Computed values

zinc-blende SiSn / GFN1-xTB (tight binding) / volume: 27.5 Å³ per atom
HfZr3Se8 (P-4m2), at 2 GPa / r²SCAN / volume: 23.5 Å³ per atom
BiINaP (R3m) / LDA / volume: 28.0 Å³ per atom
rhombohedral BaO3Ti, -1.6% equibiaxial strain in (0001) / optB86b-vdW+U (remark: doubtful) / volume: 12.8 Å³ per atom; vs experiment: unstrained BaO3Ti (R3m): volume 12.83 Å³/atom (diffraction)
HfTiNb2N4 (Pmm2), -0.75% biaxial strain in the (001) plane / GGA-PBEsol / volume: 10.4 Å³ per atom
In5P4As (Imm2) / PBE+D3(BJ) / volume: 26.4 Å³ per atom
C4NbTa3 (P4/mmm) / GGA-PBE / volume: 11.2 Å³ per atom
Hf3Nb3Al2C4 (P3m1) / SevenNet-0 (machine-learned potential) / volume: 14.6 Å³ per atom
GaAlO3 (R-3c) / MACE-MPA-0 (machine-learned potential) / volume: 9.5 Å³ per atom
HfO4Sn (P2_1/m) / GGA-PBE / volume: 12.0 Å³ per atom
CaPbZr2S6 (Pmm2) / GGA-PBEsol / volume: 25.0 Å³ per atom
6H-SZn, -3% equibiaxial strain in (0001) / Stillinger-Weber (force field) / volume: 19.3 Å³ per atom; vs experiment: unstrained SZn (10-layer polytype, P63mc): volume 19.76 Å³/atom (diffraction)
Ga2IrPtSc4 (R-3m), +0.8% equibiaxial strain in (0001) / PET-OMat-S (machine-learned potential) / volume: 18.4 Å³ per atom
ThSbTe (P4/nmm), -1% biaxial strain in the (100) plane / r²SCAN / volume: 30.0 Å³ per atom
Li8Ni2Ge3 (R-3c) / GGA-PBE / volume: 14.1 Å³ per atom
Cd3S4Zn (Cmmm) / AM05 / volume: 18.9 Å³ per atom
Mg2ZnO3 (P-3m1), +1% biaxial strain in the (0001) plane / LDA / volume: 9.3 Å³ per atom
AlInPt (F-43m), +1.2% equibiaxial strain in (001) / LDA / volume: 19.4 Å³ per atom
AlIn2Sb3 (Cm), Cm site ordering, fraction of unlike pairs = 44% / GGA-PBEsol / volume: 32.8 Å³ per atom
Cu2InO4Sc (P-3m1), uniaxially strained by -1% along [1-100] / MACE-MPA-0+D3(BJ) (machine-learned potential) / volume: 13.3 Å³ per atom
In4Al2P3Sb3 (P3m1), +1.5% uniaxial strain along [0001] / MACE-MPA-0 (machine-learned potential) / volume: 29.3 Å³ per atom
Cd2HfO6Zr (P4/mmm) / GGA-PBEsol / volume: 13.5 Å³ per atom
Al12NbTa2Ti (Pmmm) / PET-MAD-S 1.6 (machine-learned potential) / volume: 15.6 Å³ per atom
Ge2NiTi (Pmn2_1), -0.75% equibiaxial strain in (001) / SevenNet-l3i5 (machine-learned potential) / volume: 14.6 Å³ per atom
Hf2N3Ti (Immm), +1.5% equibiaxial strain in (010) / PET-MAD-S 1.6 (machine-learned potential) / volume: 11.3 Å³ per atom
Ge3N4 (I-43d) / SevenNet-0+D3(BJ) (machine-learned potential) / volume: 11.3 Å³ per atom
ZnTe (F-43m) / GGA-PBE / volume: 29.6 Å³ per atom; vs experiment: volume 28.08 Å³/atom (diffraction)
GaInO3 (R-3), -2% equibiaxial strain in (0001) / SevenNet-l3i5+D3(BJ) (machine-learned potential) / volume: 11.2 Å³ per atom; vs experiment: unstrained GaInO3 (P63/mmc): volume 11.42 Å³/atom (diffraction)
willemite-II N4Si3 (I-43d) / GGA-PBEsol / volume: 9.6 Å³ per atom; vs experiment: N4Si3 (P63/m): volume 10.40 Å³/atom (295 K, diffraction)
Mo / r²SCAN / volume: 15.7 Å³ per atom; vs experiment: volume 15.59 Å³/atom (diffraction)
Ga2AlAs3 (P3m1) / LDA / volume: 22.5 Å³ per atom
GeGa2Te4 (R-3m), +1.6% biaxial strain in the (0001) plane / LDA / volume: 26.0 Å³ per atom